Computed values

Q: What does r2SCAN meta-GGA give for tetragonal CuIn2 [P4/mmm]?
A: The enthalpy of formation is 0.0 eV atom⁻¹.

Task: estimate the SevenNet-0 (machine-learned potential) result for triclinic LiSn2Cl5 [P1].
Answer: volume per atom 30 Å³/atom

Task: estimate the r2SCAN meta-GGA result for cubic RuSi [F-43m].
Answer: density 5.821 g/cm3, mean nearest-neighbour distance 2.287 Å, cell length a 5.282 Å and shortest Ru–X distance (X any atom) 2.287 Å
Measurements on RuSi (cubic) find a density of 8.246 g/cm³.

Task: estimate the r2SCAN meta-GGA result for Ag2Zn3Al [R-3m].
Answer: density 7.862 g/cm3, mean nearest-neighbour distance 2.654 Å, cell length a 4.998 Å, unit cell dimension c 12.86 Å and mean distance d_avg of the 16 nearest atoms from the Ag site 3.014 Å

Q: What does DFT-LDA give for triclinic PbB2ZrS5O [P1]?
A: The enthalpy of formation is -1.1 eV atom⁻¹.

Q: What does r2SCAN+D3(BJ)-ATM give for LaLuCu2O2Te2 [P4mm]?
A: The volume per atom is 19 Å³/atom.

Q: What does DFT (PBEsol) give for YAgTe2 [P-3m1] (remark: doubtful)?
A: The static dielectric constant κ is 28.

Task: estimate the HSE06 hybrid DFT result for tetragonal Ca4PdZn [P4/mmm] (remark: doubtful: it includes the strain energy of another functional's geometry).
Answer: enthalpy of formation -0.3 eV atom⁻¹

Task: estimate the DFT (PBEsol) result for hexagonal Zr4AsO2S [P-6m2].
Answer: volume per atom 15 Å³/atom

Task: estimate the PET-OMat-S (machine-learned potential) result for monoclinic ordered Hg0.5Zn0.5S [Cm].
Answer: G_H 23.52 GPa, VRH Young's modulus 62.17 GPa, ν_VRH 0.322, speed of sound (longitudinal, polycrystalline) 3.901 km/s, polycrystalline shear wave velocity 2.000 km/s and Debye temperature from elastic constants 233.5 K

Task: estimate the DFT (PBEsol) result for K4Li4SeS3 [I4mm].
Answer: volume per atom 22 Å³/atom

Q: What does PET-OMat-S (machine-learned potential) give for orthorhombic TaNb3AsBi3 [Pmm2]?
A: The volume per atom is 22 Å³/atom.

Task: estimate the DFT (PBEsol) result for Y2Sc2CSb2 [I4/mmm].
Answer: volume per atom 22 Å³/atom

Task: estimate the DFT (PBEsol) result for hexagonal NaIr3B [P6/mmm].
Answer: volume per atom 14 Å³/atom

Task: estimate the HSE06+D3(BJ) result for rhombohedral ordered Sr1.75Ca0.25P [R3m].
Answer: volume per atom 39 Å³/atom

Q: What does M05 give for monoclinic Ba2MgO2Cl2 [C2/m]?
A: The computed VBM–CBM gap is 6.3 eV.

Q: What does WC give for rhombohedral FeSi [R-3m]?
A: The electronic DOS in a window of about ±0.4 eV centered on the Fermi energy is 0.513 states/eV per atom.

Task: estimate the PET-OMAD-S (machine-learned potential) result for orthorhombic ZnGa3Si4 [Imm2].
Answer: volume per atom 17 Å³/atom

Q: What does SevenNet-l3i5 (machine-learned potential) give for tetragonal BaPdPbSi2 [I4mm]?
A: The G_H is 19.26 GPa, the VRH Young's modulus is 52.00 GPa, the elastic stiffness coefficient c11 is 96.73 GPa, the elastic stiffness coefficient c12 is 41.73 GPa, the elastic stiffness coefficient c13 is 45.56 GPa and the elastic stiffness coefficient c33 is 67.36 GPa.

Task: estimate the r2SCAN meta-GGA result for tetragonal TiNbCoAl5 [P4/mmm].
Answer: computed VBM–CBM gap 0.0 eV

Q: What does DFT (PBEsol) give for monoclinic Cu2MgIn2Se5 [Cm]?
A: The computed VBM–CBM gap is 0.0 eV.

Task: estimate the r2SCAN meta-GGA result for Ga2O3 [R-3].
Answer: softest optical mode frequency at q = 0 (negative if unstable) 135.0 1/cm, average κ_L at 300 K 7.564 W m-1 K-1, in-plane (⊥ c) lattice thermal conductivity at 300 K 8.246 W m-1 K-1, c-axis phonon thermal conductivity κ_ph at T = 300 K 6.199 W m-1 K-1 and isotopically pure lattice thermal conductivity κ_pure at 300 K, averaged over x, y and z 7.589 W m-1 K-1
As measured, Ga2O3 (β, C2/m) has a thermal conductivity of 0.2 W/(cm K) and a thermal conductivity of 21 W/(m K).

Q: What does DD-PBE0 give for tetragonal RbMgSb [P4/nmm] (external pressure of 0.5 GPa)?
A: The computed E_g (direct) is 1.907 eV.

Q: What does GFN1-xTB (tight binding) give for tetragonal SnSi11 [P-4m2]?
A: The G_H is 41.15 GPa, the VRH Young's modulus is 105.7 GPa, the elastic stiffness coefficient c11 is 143.9 GPa, the elastic stiffness coefficient c12 is 38.04 GPa and the elastic stiffness coefficient c13 is 61.73 GPa.

Task: estimate the r2SCAN+rVV10 result for monoclinic GeP [C2/m].
Answer: electronic DOS in a window of about ±0.4 eV centered on the Fermi energy 0.047 states/eV per atom

Q: What does PET-OMat-S (machine-learned potential) give for tetragonal V2Pt3 [I4/mmm]?
A: The elastic stiffness coefficient c44 is 104.0 GPa, the ν_VRH is 0.295, the speed of sound (longitudinal, polycrystalline) is 4.802 km/s, the polycrystalline shear wave velocity is 2.590 km/s and the Debye temperature from elastic constants is 352.7 K.

Q: What does r2SCAN meta-GGA give for hexagonal Cs3AuO [P63/mmc]?
A: The cell length a is 7.858 Å, the unit cell dimension c is 7.067 Å, the density is 5.376 g/cm3, the mean nearest-neighbour distance is 3.026 Å and the mean nearest-neighbour (NN) distance of gold for a coordination number of 12 is 4.091 Å.
As measured, it has a = 7.83 Å (X-ray diffraction).

Q: What does HSE06 hybrid DFT give for hexagonal LiNbO2 [P63/mmc] ((10-10) biaxial strain, ε = +2%)?
A: The computed E_g (direct) is 2.233 eV, the strain energy is 8.336 meV per atom and the average in-plane stress (tensile positive) is 6.825 GPa.

Q: What does DFT (PBEsol) give for full-Heusler TiFe2Ge [Fm-3m] (using the TiFe2Si cell parameters)?
A: The softest optical mode frequency at q = 0 (negative if unstable) is 269.2 1/cm.

Q: What does r2SCAN meta-GGA give for Sc6Ga2O [Fm-3m]?
A: The speed of sound (longitudinal, polycrystalline) is 5.833 km/s, the polycrystalline shear wave velocity is 3.203 km/s and the Debye temperature from elastic constants is 400.9 K.

Q: What does DFT (PBEsol) give for MgRhPtAu [Pmmm]?
A: The volume per atom is 15 Å³/atom.

Task: estimate the MACE-MPA-0 (machine-learned potential) result for NbTaCo [Imma].
Answer: enthalpy of formation -0.1 eV atom⁻¹